Simulation summary

tetragonal Mn2FeCo (P4/mmm, #123), -2% uniaxial strain along [001] / revPBE / volume per atom 11.7 A^3/atom
hexagonal TaWSe4 (P-6m2, #187) / PBE+D3(BJ) / volume per atom 20.5 A^3/atom
HfZrSe4 (P-3m1), -1% biaxial strain in the (0001) plane / PBE+D3(BJ) / volume per atom 23.9 A^3/atom
orthorhombic NbTa3Si4 (Pmm2, #25) / PET-OMAD-S (machine-learned potential) / volume per atom 15.6 A^3/atom
tetragonal ScHfCu2 (P4/mmm, #123) / LDA / volume per atom 15.7 A^3/atom
rhombohedral TiTaCAl (R3m, #160), -3% uniaxial strain along [11-20] / GGA-PBE / volume per atom 14.1 A^3/atom
rhombohedral ZnSnO3 (zinc tin trioxide) (R32, #155), +2.4% biaxial strain in the (0001) plane / PET-OMAD-S (machine-learned potential) / volume per atom 11.7 A^3/atom
monoclinic PtGe4Se2Te3 (Cm, #8) / PET-MAD-S 1.6 (machine-learned potential) / volume per atom 24.0 A^3/atom
orthorhombic Co2PtNi (Cmmm, #65) / PET-OMat-S (machine-learned potential) / volume per atom 12.3 A^3/atom
hexagonal AgAlO2 (silver aluminium oxide) (P63/mmc, #194) / SevenNet-l3i5 (machine-learned potential) / volume per atom 11.4 A^3/atom; vs observed: volume = 11.09 Å³/atom (diffraction)
monoclinic HgZnS2 (Cm, #8), -0.75% biaxial strain in the (010) plane / PBEsol+D3(BJ) / volume per atom 21.7 A^3/atom
monoclinic LuScSi2O7 (C2, #5) / SevenNet-0+D3(BJ) (machine-learned potential) / volume per atom 12.0 A^3/atom